O3-NaRhO₂, +3% biaxial strain in the (0001) plane; GGA-PBEsol; bulk modulus 109 GPa
WP (P-6m2); GGA-PBEsol; bulk modulus 259 GPa
K1 S2 Y1 (R3̄m), at 2 GPa; revPBE; volume 25.8 Å³/atom [lab value: K1 S2 Y1 (R-3m) at ambient pressure: volume = 25.54 Å³/atom (293 K, diffraction)]
Ta1 W2 (I4/mmm); LDA; volume 15.9 Å³/atom
Mo2 Ti1 (I4/mmm); GGA-PBEsol; density 8.661 g/cm³; mean distance to the nearest neighbour 2.679 Å; lattice constant a 3.112 Å; lattice constant c 9.493 Å; mean distance from the Mo site to its 8 nearest neighbours 2.695 Å
ceria (CeO2) (Fm-3m), +2.25% biaxial strain in the (001) plane; LDA; hole mass (harmonic mean over directions) 1.440 m_e
cubic boron monophosphide, -2.4% uniaxial strain along [111]; GGA-PBE; calculated smallest direct gap 3.128 eV [lab value: BP (F-43m): smallest direct gap = 4.25 eV (film, photo- and electroreflectance)]
KBiS2 (R-3m); GGA-PBEsol (remark: doubtful); lattice thermal conductivity along the c axis at 300 K 1.430 W/(m K)
Al2 C2 Hf1 Ta3 (P3m1); r²SCAN; bulk modulus 192 GPa
defect chalcopyrite CdGa2Se4 (I-4); PET-OMAD-S (machine-learned potential); shear modulus (Hill average) 19.90 GPa; Young's modulus (Hill average) 50.29 GPa; elastic constant C11 52.00 GPa; elastic constant C12 22.46 GPa; elastic constant C13 29.43 GPa; elastic constant C33 53.02 GPa
Hf1 S4 Sn1 (I4̄); LDA (remark: doubtful: it relaxed to a cell whose proportions differ from the given one's by over 8%); hole mass (harmonic mean over directions) 0.851 m_e
cubic perovskite caesium magnesium fluoride; GGA-PBEsol; lowest optical phonon at the zone centre (negative if imaginary) 150.3 cm⁻¹; mean lattice thermal conductivity at 300 K 3.635 W/(m K); mean lattice thermal conductivity at 300 K with a single isotope of each element 3.650 W/(m K)
TiSiC2 (P-4m2), +2% biaxial strain in the (110) plane; BLYP; volume 12.4 Å³/atom
bcc barium metal; GGA-PBEsol; density of states within about 0.2 eV of the Fermi level 1.229 states/eV per atom; mean Fermi velocity 3.985 10⁵ m/s; shear modulus (Hill average) 6.43 GPa; Young's modulus (Hill average) 15.61 GPa; elastic constant C11 12.71 GPa; elastic constant C12 7.26 GPa [lab value: shear modulus = 4.86 GPa (A2, 298 K), Young's modulus = 12.8 GPa (A2, 298 K), C11 = 12.6 GPa (single crystal), C12 = 8 GPa (single crystal)]
Al2 Ga1 N3 (I4̄m2); GGA-PBEsol; elastic constant C33 276.9 GPa; elastic constant C44 167.5 GPa; Poisson's ratio (Hill average) 0.259; Vickers hardness (empirical estimate) 17.15 GPa; longitudinal speed of sound in a polycrystal 9.062 km/s; transverse speed of sound in a polycrystal 5.169 km/s
AlB2-type titanium diboride (P6/mmm); LDA; density of states within about 0.2 eV of the Fermi level 0.123 states/eV per atom
rocksalt table salt; PET-OMAD-S (machine-learned potential); longitudinal speed of sound in a polycrystal 4.558 km/s; transverse speed of sound in a polycrystal 2.642 km/s; elastic Debye temperature 311.1 K [lab value: longitudinal speed of sound = 4.555 km/s (rock salt, 298 K, Hill average of measured single-crystal constants, ultrasonic pulse), transverse speed of sound = 2630 m/s (halite), Debye temperature = 280 K (calorimetric, fit at T near theta/2)]
As1 B2 N1 (P4̄m2); GGA-PBE (remark: doubtful: it includes the strain energy of another functional's geometry); energy of mixing from BN and BAs in the F-43m structure 714.3 meV/atom
C3 Mo1 Nb1 Ta1 (I4mm); r²SCAN; volume 10.9 Å³/atom
rhombohedral barium titanium oxide, at 5 GPa; GGA-PBEsol; lattice constant a 5.574 Å; lattice constant c 6.833 Å; density 6.319 g/cm³; mean distance to the nearest neighbour 2.077 Å; shortest distance from Ti to its first shell of neighbours 1.909 Å; longest distance from Ti to its first shell of neighbours 2.037 Å [lab value: BaTiO3 (R3m) at ambient pressure: a = 5.657, c = 6.957 Å (diffraction); BaTiO3 (tetragonal, P4mm) at ambient pressure: density = 6.02 g/cm³ (calculated from crystal structure)]
c-boron monoarsenide, +0.75% biaxial strain in the (001) plane; GFN1-xTB (tight binding); energy relative to the unstrained cell 1.481 meV/atom; mean in-plane stress, positive in tension 2.364 GPa
Al2 Cu1 Ru3 (P3̄m1); r²SCAN; calculated band gap 0.00 eV
AlB2-type molybdenum diboride, at 4 GPa; GGA-PBEsol; lowest optical phonon at the zone centre (negative if imaginary) 306.1 cm⁻¹
rocksalt lutetium monosulfide (Fm3̄m), -0.75% biaxial strain in the (001) plane; WC; density of states within about 0.2 eV of the Fermi level 0.389 states/eV per atom; mean Fermi velocity 9.943 10⁵ m/s; energy relative to the unstrained cell 2.042 meV/atom; mean in-plane stress, positive in tension -2.415 GPa
Au1 Cd1 (P6₃/mmc); GGA-PBEsol (remark: doubtful); density 11.92 g/cm³ [lab value: Au1 Cd1 (trigonal, P31m): density = 14.02 g/cm³ (298 K, X-ray density, X-ray diffraction)]
CsCl-type TiRu; GGA-PBE; volume 14.6 Å³/atom [lab value: volume = 14.47 Å³/atom (diffraction)]
Ir1 Nb1 (Pmma), on the lattice of WIr; GGA-PBEsol; density of states within about 0.2 eV of the Fermi level 0.897 states/eV per atom
anti-CdCl2-type Cs2O (R-3m), at 1.5 GPa; PET-OMAD-S (machine-learned potential); lowest optical phonon at the zone centre (negative if imaginary) 61.46 cm⁻¹
Mo1 N4 Zr3 (P6̄m2); SevenNet-0 (machine-learned potential) (remark: without LO-TO splitting); highest zone-center phonon 635 cm-1
Nb1 Si1 Ta1 (P3m1); GGA-PBEsol; density of states within about 0.2 eV of the Fermi level 0.485 states/eV per atom; mean Fermi velocity 5.333 10⁵ m/s; shear modulus (Hill average) 39.22 GPa; Young's modulus (Hill average) 109.3 GPa; elastic constant C11 218.6 GPa; elastic constant C12 123.2 GPa
w-indium(III) nitride, +1% uniaxial strain along [0001]; GFN1-xTB (tight binding); energy relative to the unstrained cell 0.538 meV/atom; uniaxial stress, positive in tension 0.985 GPa
Nb1 V1 (Pm3̄m); r²SCAN; density of states within about 0.4 eV of the Fermi level 1.508 states/eV per atom